Crystal & Space group & System & expt. & Theory & Remark & Result \\
\hline
SrO3 & Aea2 & pressure: 5 GPa & - & DD-PBE0 & - & computed energy gap 6.4 eV \\
SiO2 & C2 & uniaxial strain ∥ [100]: -0.75% & unstrained SiO2 (P42/mnm): highest zone-centre phonon 966.2 cm⁻¹ (Raman) & PBEsol & without LO-TO splitting & highest phonon wavenumber at q = 0 (without LO–TO splitting) 1177 cm-1 \\